| formula | space group | system | functional | remark | computed band gap E_g [eV] | expt. |
|---|---|---|---|---|---|---|
| Al6P3Sb2As | Pm | - | HSEsol | - | 1.29 | - |
| HfNbSe4 | P2/m | - | DFT-PBEsol | - | 0.00 | - |
| Cs2HgS2 | Pbam | - | hybrid DFT (HSE06) | - | 3.32 | - |
| InAl4GaN6 | P1 | - | HSE06@PBE | - | 3.88 | - |
| WMo3SeS5Te2 | Pm | - | GW (G0W0 from PBE) | - | 0.87 | - |
| (100) MnSeO3 surface | Pnma | d_slab = 6.0 Å | hybrid DFT (HSE06) | not the ground state | 3.83 | - |
| (111) bcc W surface | - | d_slab = 7.4 Å | DFT (r2SCAN) | - | 0.00 | bulk W (Im-3m): band gap = 0 eV (a metal, no gap) |
| (010) Fe3CoPdNi surface | Amm2 | d_slab = 3.6 Å | DFT-PBEsol | - | 0.00 | - |
| In3PAs2 | P3m1 | - | hybrid DFT (HSE06) | - | 0.72 | In3PAs2 (alloy, F-43m): band gap = 0.7 eV (0 K, transmission edge and photoluminescence) |
| marcasite FeS2 | Pnnm | (001) surface, 5.1 Å film | hybrid DFT (HSE06) | doubtful: the k-mesh, or the interpolation on it, may be too coarse | 0.21 | - |
| cubic Ag2O | Pn-3m | (111) surface, 8.3 Å film | hybrid DFT (HSE06) | - | 1.48 | bulk Ag2O (Pn-3m): band gap = 1.2 eV (300 K) |
| ZrO2 | P42/nmc | - | PBE0@PBE | - | 6.81 | band gap = 5.8 eV (tetragonal) |
| (010) Al3As2Sb surface | Imm2 | d_slab = 6.2 Å | HSEsol | doubtful: so small a gap may close between the k-points | 0.09 | - |
| In2S3 | R-3 | (11-20) surface, 6.5 Å film | hybrid DFT (HSE06) | - | 2.75 | bulk In2S3 (β, I41/amd): band gap = 2.0 eV (direct) |
| Mg2Zn2SnSiO8 | Imm2 | - | PBE0@PBE | - | 4.31 | - |
| CdCl2 | R-3m | - | DFT (LDA) | - | 3.14 | band gap = 6.4 eV (single crystal, near-normal-incidence reflectance) |
| ZnPS3 | C2/m | - | HSE06@PBE | - | 3.16 | band gap = 3.3 eV (optical absorption) |
| (100) GaAl2NAs2 surface | Imm2 | d_slab = 5.7 Å | DFT-PBE | - | 0.64 | - |
| Ga2TeS | - | sheet | HSE06@PBE | - | 1.63 | - |
| (100) VNbO4 surface | Imm2 | d_slab = 4.0 Å | optB88-vdW | - | 0.28 | - |
| HfTi2VO8 | Pm | - | DFT-PBEsol | doubtful: the gap is so narrow that the bands may be crossed or inverted | 0.04 | - |
| NaAg3Ge2S6 | P1 | - | r2SCAN0 | - | 3.05 | - |
| cubic BaZrO3 | - | - | DFT (LDA) | - | 3.07 | band gap = 4.8 eV (cubic perovskite, powder, UV-visible spectroscopy) |
| (100) Sn3Se2Te surface | Immm | d_slab = 4.4 Å | DFT (LDA) | - | 0.69 | - |
| ordered Hf0.5Ti0.5S2 | Pc | - | DFT (r2SCAN) | - | 0.59 | - |
| (11-20) MgSnN2 surface | P3m1 | d_slab = 3.5 Å | HSE03 | - | 2.08 | bulk MgSnN2 (alloy, Fm-3m): band gap = 2.3 eV |
| (001) AgCuF4 surface | P2_1/c | d_slab = 11.4 Å | DFT-PBE | doubtful: the gap is so narrow that the bands may be crossed or inverted | 0.02 | - |
| (010) LiInSe2 surface | Pna2_1 | d_slab = 12.8 Å | PBE+D3 | - | 1.79 | bulk LiInSe2 (orthorhombic, Pna21): band gap = 2.86 eV (direct) |
| TiRe | Cmmm | - | DFT-PBEsol | - | 0.00 | - |
| (0001) Al2S3 surface | R-3c | d_slab = 10.9 Å | hybrid DFT (HSE06) | - | 2.20 | bulk Al2S3 (P61): band gap = 4.1 eV |
| tetragonal CrB | I41/amd | - | DFT (LDA) | - | 0.00 | CrB (orthorhombic, Bf type, Cmcm): band gap = 0 eV (metallic, no gap) |
| (010) Cd2ZnS2Se surface | Cm | d_slab = 8.0 Å | DFT (LDA) | - | 1.66 | - |